Computed values

Crystal	Space group	Case	Functional	Remark	Result	lab value
ordered Mg$_{0.75}$Cd$_{0.25}$Se	Cmmm	-	HSE06 hybrid DFT	-	calculated E$_{g}$^dir 1.762 eV	-
S4 Se2 Zr3	P31m	-	MACE-MPA-0+D3(BJ) (machine-learned potential)	-	volume 23 Å3/atom	-
Au6 Hf3 Pd2 Sc1	I4mm	-	DFT (PBEsol)	-	isotropic aggregate V$_{P}$ 3.953 km s⁻¹; aggregate shear-wave velocity V$_{S}$ 1.871 km s⁻¹; Debye characteristic temperature from elastic data 241.2 K	-
Ag2 Be1 S4 Ti1	I-42m	-	r2SCAN meta-GGA	-	lowest Γ-point phonon frequency excluding acoustic modes (imaginary reported as negative) 48.71 cm^-1; average ε$_{∞}$ 7.540; long-wavelength index of refraction (isotropic average) 2.746	-
O5 V2	P-1	+1% axial strain in the [100] direction	DD-r²SCANH	-	calculated E$_{g}$^dir 3.933 eV	unstrained O5 V2 (Pmmn): smallest direct gap 2.3 eV (powder, diffuse reflectance)
O8 Sn1 Sr1 V2	P-3m1	-3% isotropic strain within the (11-20) plane	DFT (PBEsol)	-	energy difference ΔE with respect to the unstrained lattice 10.21 meV atom⁻¹; mean in-plane stress (negative in compression) -3.583 GPa	-
Al2 O11 Sn4	P-1	-	SCAN+rVV10	doubtful	harmonic mean of the directional hole effective masses 3.904 m₀	-
ordered In$_{0.5}$Ga$_{0.5}$Sb	P-4m2	+5.4% [110]/[001] shear strain	r2SCAN meta-GGA	-	energy difference ΔE with respect to the unstrained lattice 9.652 meV atom⁻¹; shearing stress 1.787 GPa	-
Ca1 Ir2 Ti2	I4/mmm	-	DFT (PBEsol)	-	volume 19 Å3/atom	-
AgCuZnPbSe4	I-4	-	r2SCAN meta-GGA	-	calculated density 6.195 g/cm3; mean distance to the closest neighbouring atom 2.480 angstrom; lattice parameter a 5.910 angstrom; c-axis lattice parameter 11.66 angstrom; mean bond length between the Pb site and its 4 nearest neighbours 2.729 angstrom	-
Cs2NaSbSe4	I-42m	-	DFT (PBEsol)	without LO-TO splitting	highest optical phonon frequency at Γ 244 cm^-1	-
Hf1 P4 Ta3	Pm-3m	-	HSE06 hybrid DFT	-	K$_{0}$ 190 GPa	-
Cu3TaSe3Te	R3m	-	HSE06 hybrid DFT	-	calculated E$_{g}$^dir 2.790 eV	-
As1 B4 P2 Sb1	Pmm2	at p = 5 GPa	DD-r²SCANH	-	calculated band gap 1.3 eV	-
Ga1 O6 P1 Sr2	Fm-3m	-	DFT (PBEsol)	doubtful	harmonic mean of the directional hole effective masses 0.964 m₀	-
SiO2	C2221	+1.2% shear strain between [100] and [010]	DFT (PBEsol)	-	lowest Γ-point phonon frequency excluding acoustic modes (imaginary reported as negative) 41.18 cm^-1; average ε$_{∞}$ 2.228; long-wavelength index of refraction (isotropic average) 1.493	unstrained SiO2 (phase not stated): electronic permittivity 2.3 (square of refractive index); unstrained SiO2 (quartz): refractive index 1.544 (at 589 nm, uniaxial crystal)